First-principles data

| formula | symmetry | method | volume [Å³/atom] | lab value |
|---|---|---|---|---|
| ordered In₀.₄Ga₀.₆As₀.₄Sb₀.₆ | Imm2 | PET-OMAD-S+D3(BJ) (machine-learned potential) | 27.4 | - |
| SrNiCu2Ga4 | R-3m | SevenNet-0 (machine-learned potential) | 17.2 | - |
| UPt3 | P63/mmc | DFT (LDA) | 16.9 | volume = 17.62 Å³/atom (diffraction) |
| ordered CdSi₀.₅Ge₀.₅P₂ | I4̄ | DFT (r2SCAN) | 21.8 | - |